Formula, Symmetry, System, experiment, Theory, Volume [Å³ per atom]
Ti3CoS6, R3, R3 order with 55% unlike pairs, -, DFT-PBEsol, 16.6
orthorhombic La2PtNi, Pmc21, -, -, PET-OMat-S (machine-learned potential), 24.3
tetragonal In2CS, I-42d, +3% axial strain in the [110] direction, -, hybrid DFT (HSE06), 20.8
monoclinic Ge4SeTe3, Cm, -, -, DFT-PBEsol, 25.0
orthorhombic MnAg5, Cmmm, -, -, HISS, 17.8
orthorhombic Rb8AgAuBr6, Immm, -, -, hybrid DFT (HSE06), 43.8
orthorhombic NOCl, Pnma, under 4 GPa pressure, -, rVV10, 15.1
C2N4O4Te3, C2/c, -, -, HSE06+D3, 18.9
orthorhombic SO2, Aea2, -, "volume = 18.45 Å³/atom (143 K, diffraction)", HSE06+D3, 19.0
α-V2O5, Pmmn, -, "volume = 12.80 Å³/atom (292 K, diffraction)", r2SCAN+D3(BJ), 12.4
HNiS2, Pmn21, -, -, rev-vdW-DF2, 14.4
cubic LiCo3C, Pm-3m, -, -, SevenNet-l3i5 (machine-learned potential), 10.4
orthorhombic Ti2V2CN3, Cmmm, -, -, MACE-MPA-0 (machine-learned potential), 9.1
B11 TiAu, P4/nmm, -, TiAu (Pm-3m): volume = 17.23 Å³/atom (diffraction), DFT (r2SCAN), 16.9
tetragonal LaCuAuGa2, I-4m2, -, -, DFT-PBEsol, 19.2
tetragonal AgAl3Bi2Se2, P-4m2, under 2 GPa pressure, -, DFT (r2SCAN), 27.3